First-principles data

Nb2Mo in P-3m1, No. 164 | DFT-r2SCAN | directionally averaged resistivity–mean free path product: 5.464 10⁻¹⁶ Ω m² | product of resistivity and electron mean free path in the ab plane: 5.489 10⁻¹⁶ Ω m² | ρλ product along [001]: 5.415 10⁻¹⁶ Ω m² | VRH Poisson's ratio: 0.375 | polycrystalline longitudinal sound velocity: 5.476 km/s | transverse sound velocity vt of the polycrystalline aggregate: 2.446 km/s
CdHgS2 in P-4m2, No. 115 | HSEsol | theoretical lowest direct bandgap: 1.147 eV
antifluorite Na2Se, -1% biaxial strain in the (110) plane | HSE06@PBE | theoretical lowest direct bandgap: 2.954 eV
C54-TiSi2, -2% biaxial strain in the (001) plane | MACE-MPA-0 (machine-learned potential) | atomic volume: 14 Å^3/atom [expt.: unstrained TiSi2 (Fddd): volume 14.14 Å³/atom (diffraction)]
cubic AlP, +2.4% biaxial strain in the (001) plane, other dimensions held | PET-MAD-S 1.6 (machine-learned potential) | strain energy: 12.66 meV atom⁻¹ | average in-plane normal stress (+ tensile, − compressive): 3.938 GPa
cubic SrF2 in Fm-3m, No. 225 | DFT-PBE | atomic volume: 17 Å^3/atom [expt.: volume 16.26 Å³/atom (diffraction)]
stishovite (SiO2) in P4_2/mnm, No. 136, at 2 GPa | DFT-PBE | theoretical lowest direct bandgap: 5.371 eV [expt.: SiO2 (P42/mnm) at ambient pressure: optical gap 8.75 eV (single crystal, 290 K, optical absorption threshold)]
Ga in Cmce, No. 64, +1% uniaxial strain along [100] | revPBE+D3(BJ) (remark: doubtful) | strain energy: 0.159 meV atom⁻¹